As substituting for P (next to 3 Ir and 6 Mg) in MgIrP (space group P-62m) (11.1% As) was studied in r2SCAN, where its cell length a equals 6.394 Å, its c lattice constant equals 3.744 Å, its avg. dopant–NN distance (9 neighbors) equals 2.655 Å and its per-atom volume change ΔV/V0 equals 1.089 %. Within r2SCAN, Ni3Pd2 (space group R-3m) is found to have a cell length a of 2.630 Å, a c lattice constant of 31.35 Å, a density ρ of 10.31 g cm⁻³, a mean nearest-neighbour (NN) spacing of 2.506 Å and a shortest interatomic distance d_min of 2.438 Å. Within PBEsol, Y3Fe7Co2 (space group C2/m) is found to have a cell length a of 8.577 Å, a b lattice parameter of 4.953 Å and a c lattice constant of 8.563 Å. W substituting for As in Cu3AsS2Se2 (space group Fmm2) (1 in 4) was studied in r2SCAN, where its cell length a equals 7.609 Å, its b lattice parameter equals 7.727 Å, its c lattice constant equals 10.78 Å, its avg. dopant–NN distance (4 neighbors) equals 2.305 Å and its per-atom volume change ΔV/V0 equals 0.495 %. Within r2SCAN, the Ni_Cu defect in Cu2AuPd5 (space group I4/mmm) (substitution level 1/8) is found to have a cell length a of 5.452 Å, a c lattice constant of 7.786 Å, an avg. dopant–NN distance (12 neighbors) of 2.730 Å and a per-atom volume change ΔV/V0 of 0.004 %. Within r2SCAN, the H_O defect in antiperovskite SnBa3O (space group Pm-3m) (substitution level 1/8) is found to have a cell length a of 5.481 Å, an avg. dopant–NN distance (6 neighbors) of 2.870 Å and a per-atom volume change ΔV/V0 of 0.809 %. In substituting for Sn in AuCu5Sn6 (space group R-3) (1 in 12) was studied in r2SCAN, where its cell length a equals 7.236 Å, its c lattice constant equals 15.32 Å, its avg. dopant–NN distance (6 neighbors) equals 2.743 Å and its per-atom volume change ΔV/V0 equals -0.233 %. Within PBEsol, Se substituting for As (next to 1 Al and 3 Ga) in Ga3AlN2As2 (space group P3m1) (1 in 8) is found to have a cell length a of 3.564 Å, a c lattice constant of 11.97 Å, an avg. dopant–NN distance (4 neighbors) of 2.448 Å and a per-atom volume change ΔV/V0 of 0.744 %. Within r2SCAN, Al2Ga2NP3 (space group R3m) is found to have a cell length a of 3.682 Å, a c lattice constant of 36.16 Å, a density ρ of 3.525 g cm⁻³, a mean nearest-neighbour (NN) spacing of 2.182 Å and a shortest interatomic distance d_min of 1.890 Å. Within r2SCAN, the Cd_Tl defect in ZrTl2Br6 (space group C2/m) (substitution level 1/8) is found to have a cell length a of 12.96 Å, a b lattice parameter of 7.494 Å, a c lattice constant of 7.662 Å, an avg. dopant–NN distance (5 neighbors) of 3.107 Å and a per-atom volume change ΔV/V0 of 0.015 %. Within r2SCAN, Au5Ca (space group P6/mmm) is found to have a cell length a of 5.557 Å and a c lattice constant of 4.630 Å. CuSc4YS8 (space group R3m) was studied in r2SCAN, where its cell length a equals 7.513 Å and its c lattice constant equals 18.76 Å. The C_P defect (site 5 of 6) in Al6GaNP6 (space group Cm) (substitution level 1/18) was studied in r2SCAN, where its cell length a equals 16.24 Å, its b lattice parameter equals 3.705 Å, its c lattice constant equals 9.146 Å, its avg. dopant–NN distance (4 neighbors) equals 2.006 Å and its per-atom volume change ΔV/V0 equals -2.490 %. Within r2SCAN, the Ni_Si defect (site 2 of 3) in Mg9Si5 (space group P63/m) (substitution level 1/10) is found to have a cell length a of 7.107 Å, a c lattice constant of 12.26 Å, an avg. dopant–NN distance (7 neighbors) of 2.630 Å and a per-atom volume change ΔV/V0 of -1.211 %. L12 Rh3Nb was studied in PBEsol, where its cell length a equals 3.845 Å. In the lab, it shows a = 3.865 Å (diffraction). Within PBEsol, vanadium substituting for Mn in Mn2B (space group I4/mcm) (substitution level 1/16) is found to have a cell length a of 5.018 Å, a c lattice constant of 4.098 Å, an avg. dopant–NN distance (15 neighbors) of 2.468 Å and a per-atom volume change ΔV/V0 of 1.187 %. Within r2SCAN, the Mo_W defect in WTi2C2 (space group R3m) (25% Mo substitution) is found to have a cell length a of 3.035 Å, a c lattice constant of 21.81 Å, an avg. dopant–NN distance (3 neighbors) of 2.116 Å and a per-atom volume change ΔV/V0 of 0.101 %. Within r2SCAN, CrLiRbO4 (space group P63) is found to have a cell length a of 5.363 Å and a c lattice constant of 9.196 Å. When it is measured, a = 5.471, c = 9.14 Å (diffraction). Within r2SCAN, the Al_Co defect in B2 GaCo (substitution level 1/16) (remark: doubtful) is found to have a cell length a of 2.872 Å, an avg. dopant–NN distance (8 neighbors) of 2.591 Å and a per-atom volume change ΔV/V0 of 3.015 %. Ta substituting for V in CaV2O6 (space group C2/m) (1 in 6) was studied in r2SCAN (remark: doubtful), where its cell length a equals 10.09 Å and its per-atom volume change ΔV/V0 equals 1.285 %. Within HSE06, As substituting for S in Mg2OS (space group Pmmn) (1 in 8) is found to have a cell length a of 3.499 Å, a b lattice parameter of 4.034 Å, a c lattice constant of 7.934 Å, an avg. dopant–NN distance (7 neighbors) of 2.750 Å and a per-atom volume change ΔV/V0 of 1.378 %. Gd2Si2O7 (space group C2/m) was studied in PBEsol, where its cell length a equals 6.947 Å, its b lattice parameter equals 9.084 Å and its c lattice constant equals 4.750 Å. Within PBEsol, a (001) thin film of TcSr2O4 (~13 Å thick) is found to have a cell length a of 3.834 Å, a mean nearest-neighbour (NN) spacing of 2.146 Å and a thickness excluding van der Waals radii of 10.60 Å. Ca2Pt2In3Ga (space group Cm) was studied in r2SCAN, where its cell length a equals 10.43 Å, its b lattice parameter equals 4.399 Å and its c lattice constant equals 7.589 Å.